Simulation summary

gadolinium-doped tetragonal ZrO2 (space group P42/nmc) with Gd on 6.25% of its cation sites and compensating vacancies on 1.56% of its O sites, clamped to the polar phase's (001) plane at -3% biaxial strain, in its own lowest orientation, one quasi-random Zr30Gd2O63 cell
functional: r2SCAN+rVV10
mean BEC of Gd: 4.06 e
mean BEC of Zr: 5.44 e
mean BEC of O: -2.72 e

gas-phase dissociative electron attachment e⁻ + MgMe(NH2) → MgMe + NH2⁻
functional: ωB97M-V//ωB97X-D3(BJ)
remark: not checked against measurements
thermochemical threshold at 0 K: 3.00 eV

Ag2ScAl in Fm-3m
functional: PBEsol
lattice parameter along the a axis: 6.5106 Å
measured: a = 6.564 Å (diffraction)

tungsten in Im-3m, unsupported nanowire of diameter 1.7 nm with its axis along [100], made, 45 atoms per repeat
functional: PBEsol on rescaled r2SCAN geometries
remark: not checked against measurements
energy per atom relative to the bulk crystal at 0 K: 0.921 eV atom⁻¹
(E − E_bulk)/A at 0 K (A the nominal surface area): 3.96 J/m²

amorphous In-Ga-O with In:Ga = 3:1, Ga atom (bonded to 4 O; 2.95 Å from the defect) at an O vacancy holding one H (charge +1; as H on metal; the missing O was bonded to 2 In and 1 Ga; nearest metals Ga at 1.8 Å, In at 2.6 Å, In at 2.6 Å, Ga at 2.9 Å and In at 3.6 Å)
functional: r2SCAN
remark: not checked against measurements; a learned potential made the glass; without the cell's charged background, about 0.2 eV higher per unit of positive charge; with the core hole its sign may differ
initial-state ΔBE(Ga 1s) vs. the Ga mean in the defect-free film: 0.05 eV
defect-induced initial-state shift in the Ga 1s binding energy of the same atom: 0.03 eV

gas-phase reaction Mo((CH3)3CN)2(N(CH3)2)2 → Mo((CH3)3CN)(N(CH3)2)2 + (CH3)3CN
functional: a collision-limit estimate on r2SCAN-D4//PBE0-D3(BJ) with Lindemann falloff
remark: not checked against measurements; a ground state's spin is unsure; a species has a lower, rearranged form; the products need a change of spin
common logarithm of an upper bound to k in s⁻¹ at 300 °C, N2 bath gas at 100 Pa: -23.6

hydroxylated m-ZrO2(-111) surface (4.5 bridging OH/nm²), reaction O-H* + HfCp(NMe2)3 → O-Hf(C5H5)(NMe2)2* + HNMe2 (HfCp(NMe2)3 = (cyclopentadienyl)tris(dimethylamido)hafnium), 1.33 nm² cell
functional: rev-vdW-DF2//r2SCAN+rVV10
remark: r2SCAN+rVV10 missed its lab check on barriers
ΔE_TS (vs. separated reactants): -0.84 eV

bare TiN(100), reaction MoO2Br2 → MoO2Br* + Br* at a full inhibitor layer of butanethiol (bound by BuSH → C4H9S* + ½ H2; 5.6 per nm²), less one molecule per cell,, 1.78 nm² cell
functional: rev-vdW-DF2//r2SCAN+rVV10
remark: not checked against measurements; from a constrained structure, not a true saddle; the inhibitors move aside, over an unknown barrier; the reference layer relaxed to a lower form; the top may be a constrained point on the way into the layer
ΔE_TS (vs. separated reactants): 0.16 eV
increase in TS energy caused by the inhibitor, relative to the uninhibited surface, each at its best site: 3.64 eV

Ga(OH)2 + Cl⁺ + 2e⁻ channel in the electron ionization of gas-phase GaCl(OH)2
functional: ωB97M-V//ωB97X-D3(BJ)
remark: not checked against measurements
thermochemical threshold at 0 K: 17.25 eV

second transition state for Ta–O bond cleavage by aqueous Cl⁻ in the Ta2O5 cluster model TaO(OH)2-OTaO(OH)2, 3 further explicit waters, etchant at 1 mol/L, a path on which the metal first binds the new group; at this point: Ta-O breaks
functional: B3LYP-D4/C-PCM
length of the Ta–O bond to the leaving group: 3.221 Å
imaginary-mode frequency ν_i (magnitude): 99 1/cm

wz-AlN with a cation-site B concentration of 4.17%, (0001) film at +2% biaxial strain, one quasi-random Al46B2N48 cell, single domain
functional: r2SCAN+rVV10
clamped-ion piezoelectric constant e33: -0.33 C/m²
internal-strain term of e33: 2.23 C/m²
clamped-ion elastic modulus C33: 445 GPa

gas-phase reaction SiF3(OH) → SiF2(OH) + F
functional: a collision-limit estimate on r2SCAN-D4//PBE0-D3(BJ)
remark: not checked against measurements
upper-limit estimate of log10(k_∞ / s⁻¹) at T = 200 °C: -55.5
upper-limit estimate of log10(k_∞ / s⁻¹) at T = 300 °C: -42.7
upper-limit estimate of log10(k_∞ / s⁻¹) at T = 400 °C: -33.7

the reaction CH3CH(CH3)NC(CH3)NC(CH2)CH2* + O* → CH3C(CH3)NC(CH3)NC(CH2)CH2* + OH* on Cu(111)
functional: r2SCAN+rVV10//rev-vdW-DF2
remark: the same calculation in rev-vdW-DF2 missed its lab check
activation energy relative to the separately adsorbed reactants: 1.15 eV

an extra Cu atom in borosilicate glass with four B to 15 Si, charge +1, Fermi level at mid-gap, mean over cells' lowest sites
functional: PBEsol on r2SCAN geometries
remark: not checked against measurements; the glass is a bond-switching model
incorporation energy with respect to bulk Cu: 2.27 eV
solution energy relative to an isolated Cu atom: -1.81 eV

amorphous SiO2 with 4.1 OH per nm², reaction O-H* + O-SiHCl2* → (O)2SiHCl* + HCl (later ligand exchange; following O-H* + SiHCl3 → O-SiHCl2* + HCl; the grafted Si is bonded to one O of the surface), 1.45 nm² cell
functional: r2SCAN+rVV10
remark: one patch of a glass that a learned potential made
interatomic distance of the newly created Si-O bond in the reaction product: 1.64 Å
interatomic distance of the newly created H-O bond in the reaction product: 0.96 Å

OH-terminated disordered RuO2 layer on Ru(0001) at 3.8 OH/nm², modelling native ruthenium oxide, reaction O-H* + WF6 → O-WF5* + HF, 1.57 nm² cell, gas at 10 Pa
functional: transition-state theory on r2SCAN+rVV10
remark: this method missed its lab check on sticking probabilities; a lower path may exist; includes a rearrangement of the surface; one patch of a glass that a learned potential made; with estimated vibrations
Arrhenius activation energy of the surface reaction starting from the adsorbed state at 250 °C: 1.09 eV
base-10 logarithm of the Arrhenius A factor for reaction from the adsorbed precursor state in s⁻¹ at 250 °C: 13.3
lg(k/s⁻¹) for the reaction starting from the adsorbed state, 250 °C: 2.9

Sr-doped antipolar orthorhombic Pbca HfO2 with 3.12% Sr on the cation sites and 1.56% charge-compensating O vacancies on the O sites, clamped to the polar phase's (111) plane at -1% biaxial strain, in its own lowest orientation, one quasi-random Hf31SrO63 cell
functional: r2SCAN+rVV10
average volume per cation: 32.90 Å³
average biaxial film stress σ_f (compressive negative): -2.9 GPa

tetragonal ZrO2 in P42/nmc with Y at 6.25% and Ti at 3.12% of the cation sites and O vacancies at 1.56% of the O sites for charge neutrality, stress-free, one quasi-random Zr29Y2TiO63 cell
functional: r2SCAN
remark: the same calculation in r2SCAN+rVV10 missed its lab check
energy referenced to the polar Pca21 structure: -8.8 meV per formula unit

adsorbed titanium cluster of 4 atoms on clean distorted cubic TaN(100), lowest flat-lying form
functional: PBEsol
remark: a soft, vacancy-free slab, unlike the real crystal
shortest intracluster Ti–Ti distance: 2.61 Å
minimum distance to surface N atoms: 1.93 Å
net atomic charge summed over the cluster, Bader method: 2.11 e
total Hirshfeld spin moment of the cluster: 0.0 μ_B
binding energy of the cluster to the surface, relative to the free cluster in the same frozen geometry (positive if bound): 12.91 eV

a-Ta2O5 with a surface OH coverage of 4.7 per nm², HfCl4 adsorbed on a full inhibitor layer of butylphosphonic acid (bound by BuPO3H2 + OH* → PC4H10O3* + H2O; 4.7 per nm²), 1.27 nm² cell
functional: HSE06-D3(BJ)//r2SCAN+rVV10
remark: not checked against measurements; one patch of a glass that a learned potential made; the slab has a lower form
adsorption energy for molecular (undissociated) adsorption, negative if favourable: -0.58 eV

unsupported 8-cation-layer Hf0.5Zr0.5O2 (-101) slab cleaved from the monoclinic P21/c phase, Hf and Zr in alternate planes, with 1 H2O taken up on each face per 35 Å² cell
functional: PBEsol on r2SCAN+rVV10 geometries
remark: not checked against measurements
relative energy ΔE taking the bulk m-phase (P21/c) and isolated H2O at 0 K as zero: 180.8 meV per cation

atomic Cu adsorbed on Al-terminated θ-CuAl2(001) precovered with 2.7 Al per nm², 1.46 nm² cell
functional: rev-vdW-DF2
shortest Cu–Al bond length between adsorbate and surface: 2.44 Å

phosphosilicate glass (P/Si molar ratio 0.125, simulated as Si32P4O74), reaction Si-O + HCl → Si-Cl + H-O of one molecule with one Si-O bond, at one 1.63 Å bond picked for a low transition state, with the attacked Si bonded to 4 O, and the leaving O to 2 Si at an angle of 137° to the bond
functional: r2SCAN on r2SCAN+rVV10 geometries
remark: the same calculation in r2SCAN+rVV10 missed its lab check on reaction energies; the glass is a bond-switching model
Δ_rE relative to the infinitely separated molecule and glass, negative if exoergic: 0.72 eV

interstitial H in amorphous In-Ga-Zn oxide (In:Ga:Zn = 2:1:1), mean over samples
functional: HSE06 (relaxed in HSE06) + transition-state theory with r2SCAN prefactors
remark: a learned potential made the glass; the activation energy is too high, to judge by measurements
log10 of the defect diffusion coefficient in cm²/s for charge state +1 at 100 °C: -18.7
log10 of the defect diffusion coefficient in cm²/s for charge state +1 at 200 °C: -15.0
log10 of the defect diffusion coefficient in cm²/s for charge state +1 at 300 °C: -12.6
log10 of the defect diffusion coefficient in cm²/s for charge state +1 at 400 °C: -11.0

low-density a-InGaZnO4 (ρ = 5.53 g/cm³), Zn atom (bonded to 4 O; 2.86 Å from the defect) at interstitial H (charge -1; as H on metal; nearest metals Zn at 1.6 Å, Zn at 1.7 Å, Zn at 2.5 Å, Zn at 2.9 Å and Zn at 3.1 Å)
functional: LAK on r2SCAN geometries
remark: such values missed their lab check; a learned potential made the glass; usually not the lowest form at this charge; includes a lasting rearrangement of the glass
⁶⁷Zn quadrupolar coupling constant C_Q: 20.3 MHz

ring opening of cyclic C6* to a C6* chain on the Rh(111) surface, chain-C6: a chain of bare carbon atoms, ring-C6: a ring of bare carbon atoms
functional: optB88-vdW//rev-vdW-DF2
remark: not checked against measurements
reaction energy with each species adsorbed separately: -0.38 eV

rutile TiO2 with 1 Ti replaced by Ta and 1 O by N in a supercell of 8 formula units, lowest arrangement found, stress-free, space group Cm, the ideal rutile cell's axes a ≤ b
functional: LDA
remark: not checked against measurements; undoped rutile TiO2 comes out much too soft; includes local shifts around the defects
average Ti polar off-centering along a: 0.005 Å
site-averaged Ti polar displacement δ_b: 0.005 Å
mean Ti polar displacement ⟨u_c⟩: 0.004 Å
ionic polarisation using formal charges: 2.2 μC/cm2

organosilicate glass (SiCOH) with 25% of the bridging O atoms replaced by CH2 (Si32C16O48H32 supercell), one N2 molecule, at one cell's bottleneck, in a ring of 12 Si, 3 C and 9 O atoms, centred 1.72 Å from the nearest atom of the undisturbed glass, closest contact N to H 2.23 Å
functional: rev-vdW-DF2 on r2SCAN+rVV10 geometries
remark: not checked against measurements; the glass is a bond-switching model
activation energy of permeability (peak of the lowest-barrier path across the glass, gas-phase reference): 0.28 eV
diffusion energy barrier ΔE_diff (top of the easiest pathway through the glass, with the lowest-energy site as zero): 0.55 eV

gas-phase reaction Si(CH3)3(OCH3) + Si(O)(OSiH3)3 → Si(CH2)(CH3)2(OCH3) + Si(OH)(OSiH3)3, second reactant: a molecular model of a non-bridging oxygen, which is an Si-O radical; surface modeled: silica
functional: PBE0-D3(BJ)//ωB97X-D3(BJ)
remark: not checked against measurements
298 K reaction enthalpy: -83.0 kJ/mol

clean (110) surface of molybdenum, C atom (bonded to 2 H and 2 C; one of 2 alike) of intact adsorbed BuSH, coverage 0.89 per nm²
functional: PBEsol ΔSCF on r2SCAN+rVV10 geometries
remark: its lab check passed, but had no case like this; at best metastable, as a reacted form is lower; the hole is probably overscreened in this small cell; a charge-transfer final state, so the main line may lie higher
C 1s binding energy (referenced to the Fermi level, calibrated to one measured line): 285.12 eV

amorphous 1:3:6 indium-gallium-zinc oxide, O atom (bonded to 2 Ga and 1 Zn; 2.89 Å from the defect) at interstitial H (charge +1; as a hydroxyl; nearest metals Ga at 2.4 Å, Zn at 2.6 Å, Zn at 2.7 Å, Zn at 2.8 Å and Ga at 3.2 Å)
functional: HSE06 on r2SCAN geometries
remark: such values missed their lab check; a learned potential made the glass
electric quadrupole coupling constant C_Q of the O-17 nucleus: 5.46 MHz

aqueous-phase reaction between NH3 and Si(OH)(NHSiH3)3 forming SiH3(NH2) and Si(OH)(NH2)(NHSiH3)2, undissociated molecules at 1 mol/L in pure water, no explicit solvent
functional: DLPNO-CCSD(T)/CBS//B3LYP-D4 plus ωB97M-V/SMD solvation
remark: checked against only a few measurements
Δ_rG(25 °C): 10.9 kJ/mol